β-GaAlO3, uniaxial strain ∥ [100]: -1.6% by HSEsol → calculated direct band gap 5.456 eV; vs expt.: GaAlO3 (alloy, R-3c): band gap = 6.45 eV (film, XPS energy-loss onset)
Zn2SeTe (R3m), +2% uniaxial strain along [0001] by RPBE (remark: without LO-TO splitting) → maximum zone-center phonon frequency (no LO-TO splitting) 188 cm⁻¹
CaCdSb (P-62m) by revPBE → N(E) within ~0.2 eV of EF 0.506 states/eV per atom
rhombohedral SmCoCu4Cd (R-3m, #166) by DFT (PBE) → a 5.009 angstrom, c-axis lattice parameter 30.40 angstrom